DFT results

formula & symmetry & system & functional & volume per atom [Å^3/atom] & expt. \\
\hline
Mg4CdO5 & I4/m & - & GGA-PBEsol & 10 & - \\
SrYCuS3 & Cmcm, orthorhombic & - & GGA-PBEsol & 21 & - \\
Mo6B2Ge & P312 & - & MS-PBEl & 15 & - \\
MgAg2SiS4 & P-42m, tetragonal & - & r²SCAN+rVV10 & 21 & - \\
CrB-type tungsten monoboride & - & - & r²SCAN & 10 & WB (I41/amd): volume = 10.27 Å³/atom (diffraction) \\
ZnTe (zinc telluride) & R3m, rhombohedral & - & r²SCAN & 29 & ZnTe (F-43m): volume = 28.22 Å³/atom (diffraction) \\
Pt4Si3Ge & Pm, monoclinic & - & SevenNet-0 (machine-learned potential) & 16 & - \\
Ag3ScCl6 & R-3, rhombohedral & - & GGA-PBEsol & 23 & - \\
CuGaSe2 (copper gallium diselenide) & Pm, monoclinic & pressure: 0.5 GPa & PET-OMAD-S+D3(BJ) (machine-learned potential) & 19 & CuGaSe2 (I-42d) at ambient pressure: volume = 21.76 Å³/atom (293 K, diffraction) \\
Ti3WN2 & Imma, orthorhombic & - & GGA-PBEsol & 12 & - \\
Mg2Al2Se5 & P-3m1, trigonal & - & LDA & 23 & - \\
MgNi2AuN & P4/mmm & - & r²SCAN+rVV10 & 12 & - \\
N (nitrogen) & Immm, orthorhombic & pressure: 6 GPa & r²SCAN+D4 & 13 & - \\
Ti2MoIr & Fm-3m, cubic & - & PET-OMAD-S (machine-learned potential) & 15 & - \\
BaCu2O2 & I4_1/amd, tetragonal & pressure: 6 GPa & WC & 15 & BaCu2O2 (I41/amd) at ambient pressure: volume = 16.48 Å³/atom (diffraction) \\
In5P2As2Sb & Cm, monoclinic & - & PET-OMat-S (machine-learned potential) & 30 & - \\
RuPtP & F-43m, cubic & - & GGA-PBEsol & 14 & - \\
HfNb3C4 & Pm-3m & - & LDA & 11 & - \\
ZrPd2Zn3 & P4mm, tetragonal & - & r²SCAN & 15 & - \\
Sn3TeSe5 & R3, rhombohedral & +0.75% biaxial strain parallel to (0001) & r²SCAN+rVV10+SOC & 28 & - \\
Zr2Rh2BiSb & P-4m2, tetragonal & - & LDA & 21 & - \\
Mo3TiC4 & Cmmm, orthorhombic & - & GGA-PBEsol & 10 & - \\
BaAgC2 & P4/mmm, tetragonal & - & r²SCAN & 19 & - \\
Pt5In & P2/m, monoclinic & - & r²SCAN & 16 & - \\
Cu2SnS3 & Imm2 & - & HSE06 & 20 & Cu2SnS3 (Cc): volume = 20.06 Å³/atom (293 K, diffraction) \\
Mg4SeTe3 & I-42m, tetragonal & - & PET-OMat-S+D3(BJ) (machine-learned potential) & 31 & - \\
Ba3Hf2ZrO9 & P-3m1, trigonal & - & r²SCAN+rVV10 & 15 & - \\
In3GaTe2Se2 & R3m, rhombohedral & - & PET-MAD-S 1.6+D3(BJ) (machine-learned potential) & 31 & - \\
ZnIr2S4 & Fd-3m, cubic & - & r²SCAN & 18 & - \\
Ta2Ti & I4/mmm & - & PET-OMAD-S (machine-learned potential) & 17 & - \\
Na2CaHfTe4 & P2/m, monoclinic & pressure: 8 GPa & r²SCAN & 26 & - \\
RbCu3TeSe & P3m1, trigonal & - & HSE06 & 31 & - \\